Computed values

r²SCAN predicts that LiNiPd2 [P4/mmm] has a shear modulus of 42 GPa and a Young's modulus of 113 GPa.
r²SCAN+rVV10 gives PdGa2Se4 [P21/c] a theoretical band gap Eg of 1.6 eV.
GGA-PBEsol gives NaCl-type yttrium monoarsenide a heat of formation of -1.6 eV/atom. In the lab, YAs (Fm-3m) shows a formation enthalpy of -324 kJ/mol (298 K, thermochemical tables).
HSE predicts that Cu3Mg3MnO8 [C2/m] has a theoretical minimum direct band gap of 3.80 eV.